Simulation summary

Q: What does PBEsol+DMFT give for Hf2ZrVN4 [#47]?
A: The maximum long-time d-shell magnetic moment in the paramagnetic phase is 2.184 μB and the maximum instantaneous local moment of a d shell is 2.553 μB.

Task: estimate the r2SCAN+D3(BJ)-ATM result for Ti4AgAl3 [#139] (on the lattice of Sc4AgAl3).
Answer: near-Fermi-level density of states (DOS, window half-width ≈ 0.2 eV) 1.006 states/eV per atom

Task: estimate the r2SCAN result for Cs2Ag3H5 [#12].
Answer: calculated energy gap 1.50 eV

Task: estimate the r2SCAN result for Ba3SrTa2Se9 [#164].
Answer: calculated energy gap 0.49 eV

Task: estimate the HSE06 result for InAu2Sb [#6] (-1.5% uniaxial strain along [010]) (remark: doubtful: it relaxed to a cell whose proportions differ from the given one's by over 8%).
Answer: near-Fermi-level density of states (DOS, window half-width ≈ 0.2 eV) 0.316 states/eV per atom, mean Fermi velocity ⟨vF⟩ 10.35 10⁵ m/s, E_strained − E_unstrained 0.668 meV per atom and uniaxial stress (+ tensile, − compressive) -0.495 GPa

Task: estimate the HSE06 result for Zn2Pt5Cu [#139].
Answer: calculated energy gap 0.00 eV

Q: What does LDA give for Sc3ZnO [#221] (remark: without LO-TO splitting)?
A: The top zone-centre optical mode is 549 1/cm.

Q: What does PBE0 give for Mg3HgS4 [Cmmm]?
A: The calculated minimum direct energy gap is 1.795 eV.

Q: What does LDA give for Al8CuIr3 [P422]?
A: The bulk modulus is 132 GPa.

Task: estimate the r2SCAN+D3(BJ) result for InGa3Te3Se [#156] (+0.75% biaxial strain in the (0001) plane) (remark: without LO-TO splitting).
Answer: top zone-centre optical mode 287 1/cm

Q: What does HSE06 give for Cu2HgGeS3Te [#8]?
A: The me* is 0.13 m_e.

Q: What does PET-MAD-S 1.6 (machine-learned potential) give for Zr6Al2P [#189]?
A: The shear modulus (VRH average) is 44.72 GPa, the Hill-averaged Young's modulus is 117.0 GPa, the elastic stiffness constant C11 is 161.3 GPa, the elastic stiffness constant C12 is 57.96 GPa, the elastic stiffness constant C13 is 84.37 GPa and the elastic stiffness constant C33 is 135.7 GPa.

Q: What does HSE06 give for NiAs-type MgSe?
A: The calculated energy gap is 3.36 eV.
Measurements on MgSe (zincblende, F-43m) find a band gap of 4.0 eV.

Task: estimate the optB88-vdW result for SnGe8Si3 [#156] (remark: without LO-TO splitting).
Answer: top zone-centre optical mode 371 1/cm

Q: What does LDA give for AsSeCl [C2/m] (at 2 GPa) (remark: without LO-TO splitting)?
A: The top zone-centre optical mode is 292 1/cm.

Task: estimate the HSE06 result for ScAgO2 [#194] (at 4 GPa).
Answer: calculated energy gap 3.56 eV
As measured, ScAgO2 (R-3m) at ambient pressure has an optical gap of 3.8 eV (powder, diffuse reflectance).

Task: estimate the vdW-DF-cx result for LuZr3 [#123].
Answer: calculated energy gap 0.00 eV

Q: What does LDA give for K3HCl2 [#164] (-0.75% uniaxial strain along [11-20])?
A: The E_strained − E_unstrained is 0.093 meV per atom and the uniaxial stress (+ tensile, − compressive) is -0.155 GPa.

Q: What does r2SCAN+SOC give for Zr2GeC [#160]?
A: The volume per atom is 16.6 Å³/atom.

Task: estimate the CHGNet 0.3.0 (machine-learned potential) result for YNi2B2C [I4/mmm] (-1.2% biaxial strain in the (100) plane).
Answer: E_strained − E_unstrained 1.381 meV per atom and ⟨σ∥⟩ (tension positive) -1.690 GPa

Q: What does HSE06 give for MoP [Cmcm] (on the lattice of CrP)?
A: The lowest ω_opt(Γ) (< 0 if imaginary) is 194.1 1/cm.

Task: estimate the M11-L result for KCaCoH6 [#216].
Answer: me* 0.97 m_e

Q: What does PBEsol give for NaLuO2 [#194] (at 6 GPa)?
A: The lowest ω_opt(Γ) (< 0 if imaginary) is 41.27 1/cm, the average ε∞ is 3.771, the zero-frequency electronic refractive index (directional average) is 1.942 and the Δn (ne − no) is -0.267.

Task: estimate the optB88-vdW result for LiNi2P2 [#139] (+4.5% biaxial strain in the (001) plane).
Answer: near-Fermi-level density of states (DOS, window half-width ≈ 0.2 eV) 0.533 states/eV per atom, E_strained − E_unstrained 26.76 meV per atom and ⟨σ∥⟩ (tension positive) 6.805 GPa